{"formula": "NbWTe4", "sg": "Cm, no. 8", "xc": "r2SCAN+rVV10", "ΔE_f [eV per atom]": -0.31}
{"formula": "In6TeO12", "sg": "R-3", "xc": "r²SCAN", "ΔE_f [eV per atom]": -1.72}
{"formula": "ordered TiTe0.5Se1.5", "sg": "Pm, no. 6", "xc": "r2SCAN+rVV10", "ΔE_f [eV per atom]": -1.19}
{"formula": "In2TeO6", "sg": "P321", "xc": "r²SCAN", "ΔE_f [eV per atom]": -1.58}
{"formula": "β-SnS", "sg": "Cmcm, no. 63", "experimental value": "SnS (Pnma): formation enthalpy -0.518 eV/atom (298 K)", "xc": "r2SCAN+rVV10", "ΔE_f [eV per atom]": -0.50}
{"formula": "Sc0.233Ca0.767Ge", "sg": "Cmcm, no. 63", "case": "random solid solution", "xc": "r²SCAN", "ΔE_f [eV per atom]": -0.73}
{"formula": "orthorhombic LaFeO3", "experimental value": "formation enthalpy -1351 kJ/mol (compiled experimental thermochemistry)", "xc": "r2SCAN+U", "ΔE_f [eV per atom]": -2.85}
{"formula": "Bi2FeAl3O9", "sg": "Pbam, no. 55", "case": "random solid solution", "xc": "r2SCAN+U", "ΔE_f [eV per atom]": -2.45}
{"formula": "Ti3Te", "sg": "I-4", "xc": "r²SCAN", "ΔE_f [eV per atom]": -0.42}
{"formula": "Pt0.95Mo0.05Se2", "sg": "P-3m1", "case": "random alloy", "xc": "r2SCAN+rVV10", "ΔE_f [eV per atom]": -0.43}
{"formula": "Rb2TbScTe4", "sg": "P2/m, no. 10", "xc": "r2SCAN+rVV10", "ΔE_f [eV per atom]": -1.56}
{"formula": "CaIrF6", "sg": "C2/m, no. 12", "xc": "r2SCAN+rVV10", "ΔE_f [eV per atom]": -2.63}